Calculated properties

GGA-PBEsol gives FeNiB2 (Amm2) (biaxial ε_∥ = +0.5%, (001) plane) a density of states within about 0.2 eV of the Fermi energy of 0.459 states/eV per atom, an average Fermi velocity of 2.989 10⁵ m/s, a spin polarization around the Fermi energy of 5.90 %, a maximum local spin moment of 0.958 Bohr magnetons, a strain-induced change in total energy of 0.604 meV per atom and a mean in-plane stress (negative in compression) of 2.514 GPa.
MACE-MPA-0 (machine-learned potential) predicts that MgAl2HfO6 (P4/mmm) has an elastic constant C44 of 116.8 GPa, a Voigt-Reuss-Hill Poisson ratio ν_VRH of 0.251, a polycrystalline longitudinal sound velocity of 7.696 km/s, an isotropic aggregate V_S of 4.436 km/s and a Debye characteristic temperature from elastic data of 687.2 K.
GGA-PBEsol gives WMo7Ir5Pt3 (Pm) an E_form of -0.37 eV per atom.
GGA-PBE predicts that Sn2PbSi (P-4m2) (remark: doubtful) has a density of states within about 0.2 eV of the Fermi energy of 0.115 states/eV per atom.
PET-OMat-S (machine-learned potential) predicts that Mn3ZnN (Pm-3m) (-3% biaxial strain in the (001) plane, other dimensions held) has a strain-induced change in total energy of 25.14 meV per atom and a mean in-plane stress (negative in compression) of -13.91 GPa.
GGA-PBEsol predicts that CsCaI2Br (Pmmm) (+2% biaxial strain in the (001) plane) has a largest Br–ligand distance in the first coordination shell of 2.829 Å and an out-of-plane strain normal to (001) of -1.182 %.
GGA-PBE predicts that delta-hafnium(III) nitride (-2.4% biaxial strain in (001), no Poisson relaxation) (remark: without LO-TO splitting) has a highest Γ-point phonon frequency of 559 1/cm.
r2SCAN meta-GGA gives delafossite AgTaN2 an average electron effective mass of 0.37 mₑ.
DFT-LDA gives Al4PN3 (P-43m) a G_H of 90.16 GPa, a modulus of elasticity (Hill average) of 227.1 GPa, an elastic constant C11 of 233.1 GPa, an elastic constant C12 of 119.4 GPa, an elastic constant C44 of 122.8 GPa and a Voigt-Reuss-Hill Poisson ratio ν_VRH of 0.259.
GFN1-xTB (tight binding) predicts that In4AlP5 (R3m) (remark: without LO-TO splitting) has a highest Γ-point phonon frequency of 373 1/cm.
WC predicts that rhombohedral Cr2Se3 (R-3) (-1.2% biaxial strain in the (0001) plane) has a maximum local spin moment of 3.335 Bohr magnetons. As measured, unstrained Cr2Se3 (R-3) has an ordered moment of 2.6 μB (for Cr, 6.5 K, quoted from the magnetic structure study of Adachi et al.).
r2SCAN meta-GGA gives spinel CdY2Se4 a mean atomic volume of 28.9 Å³/atom.
GFN1-xTB (tight binding) predicts that In3AlN4 (Pm) has a mean atomic volume of 16.0 Å³/atom.
r2SCAN meta-GGA gives SrSnHf2O6 (P4/mmm) a mean atomic volume of 13.8 Å³/atom.
GGA-PBEsol predicts that KY2CuS4 (Cmcm) (biaxial ε_∥ = +1%, (001) plane) has a largest K–ligand distance in the first coordination shell of 3.214 Å and an out-of-plane strain normal to (001) of -0.620 %.
HSE06@PBE predicts that Ga4PAsSb2 (Cm) has a calculated minimum direct energy gap of 0.893 eV.
r2SCAN meta-GGA predicts that Zr3TiO6S2 (Pm) has a calculated energy band gap of 1.87 eV.
r2SCAN meta-GGA predicts that potassium tetrafluoroferrate(III) (Cmcm) has a magnetization M of 0.00 μB/atom.
RPBE predicts that an atomically thin sheet of LuTaS2Se2 (remark: doubtful) has an E_vac − E_CBM of 5.61 eV.
r²SCAN+SOC gives Ga2BC2 (I4/mmm) a mean atomic volume of 10.9 Å³/atom.
DFT-LDA gives Mg3ZnO4 (Pm-3m) an E_form of -2.70 eV per atom.
GGA-PBE predicts that Cu2H2OS (Pm) (-1.6% [010] uniaxial strain) has an a-axis lattice constant of 4.296 Å, a lattice parameter b of 3.700 Å, a crystallographic density D_x of 4.136 g/cm³, an average nearest-neighbor distance of 1.484 Å, a distance from copper to the closest atom in its first coordination shell of 1.998 Å and a largest Cu–ligand distance in the first coordination shell of 2.598 Å.
GGA-PBEsol gives LaRhSi3 (I4mm) (with the lattice vectors of LaRhGe3) a ρ_0 × λ (∥ c) of 19.30 10⁻¹⁶ Ω m².
MACE-MPA-0 (machine-learned potential) predicts that Si2GeO6 (C2) (biaxial ε_∥ = +1.6%, (010) plane) has a lowest optical phonon frequency at Γ (imaginary shown as negative) of 105.9 1/cm.
GGA-PBE predicts that BaCoGe2 (Pnma) has an E_form of -0.41 eV per atom.
GGA-PBE predicts that Y2ScBN4 (I4/mmm) has a G_H of 80.89 GPa, a modulus of elasticity (Hill average) of 202.1 GPa, an elastic constant C11 of 194.0 GPa, an elastic constant C12 of 55.55 GPa, an elastic constant C13 of 97.57 GPa and an elastic constant C33 of 425.6 GPa.
GGA-PBE predicts that 3C-aluminium nitride has a K_0 of 194 GPa. Experiment gives AlN (wurtzite, P63mc) a bulk modulus of 207.9 GPa.
PBE0@PBE gives MgZn2O3 (P3m1) a calculated minimum direct energy gap of 3.868 eV. In experiments on MgZn2O3 (alloy, P63mc), the band gap is 3.99 eV (film, optical transmission).
GGA-PBEsol predicts that InGa3Al2P2As4 (P1) (uniaxially strained by +2% along [100], zero transverse strain) has a m_h* (harmonic average over directions) of 0.155 mₑ, a strain-induced change in total energy of 3.691 meV per atom and a uniaxial stress (tension positive) of 2.573 GPa.
PW91 gives CdZnTe2 (P-4m2) (biaxial ε_∥ = -2%, (001) plane) an average electron effective mass of 0.07 mₑ.
optB88-vdW gives HfZrN2 (P4/mmm) (remark: without LO-TO splitting) a highest Γ-point phonon frequency of 508 1/cm.
GGA-PBEsol predicts that InCuSnBi (P3m1) (remark: doubtful) has an average Fermi velocity of 8.450 10⁵ m/s.